Simulation summary

Compound; Space group; Case; Functional; Calculated electronic band gap [eV]; measured
alpha-quartz germania; P3121, trigonal; -; r2SCAN+D4; 4.25; band gap 6.6 eV (hexagonal, quartz type)
Ba3Cr2O8 (barium chromate(V)); R-3m, rhombohedral; -; r2SCAN0; 3.31; -
NaAsS2; P21/c; -; r2SCANh; 2.06; band gap 2.23 eV
rock-salt quicklime; -; on the r2SCAN structure; G0W0@HSE06; 6.88; band gap 6.9 eV (direct, optical)
pseudo-hollandite TlCr5Se8; -; on the r2SCAN structure; B3LYP; 1.36; -
CaSiN2 (calcium silicon nitride); Pbca, orthorhombic; on the r2SCAN structure; G0W0@r2SCAN; 5.35; optical gap 4.5 eV (at an unstated temperature, by diffuse reflectance)
layered LCO; -; on the r2SCAN+U structure; HSE06 with spin-orbit coupling; 4.24; -
beta-Ga2O3; C2/m; -; rev-vdW-DF2; 2.11; band gap 4.8 eV (approximate)
In(OH)3 (indium(III) hydroxide); R-3, rhombohedral; -; r2SCAN+rVV10; 3.55; In(OH)3 (cubic, Im-3): band gap 4.99 eV (powder, UV-vis diffuse reflectance)
CuHg(SeO3)2; P21/c; -; DFT (r2SCAN); 1.71; -
Ca4LaO(BO3)3 (LaCOB); Cm, monoclinic; -; AM05; 4.43; -
CdCl2 (cadmium(II) chloride); R-3m, rhombohedral; -; DFT-PBEsol; 3.63; band gap 6.4 eV (single crystal, near-normal-incidence reflectance)
CeOs4P12; Im-3; -; HSE06+D3; 0.21; optical gap 0.3 eV (filled skutterudite, optical)
BaZnOS (barium zinc oxysulfide); Cmcm, orthorhombic; -; revPBE; 2.27; optical gap 3.9 eV (give or take 0.3, at an unstated temperature, by diffuse-reflectance spectroscopy)
argyrodite-type Ag7AsS6; -; -; r2SCAN0; 2.51; -
Mg2Si; Fm-3m; -; rev-vdW-DF2; 0.23; band gap 0.77 eV (antifluorite, 0 K, indirect)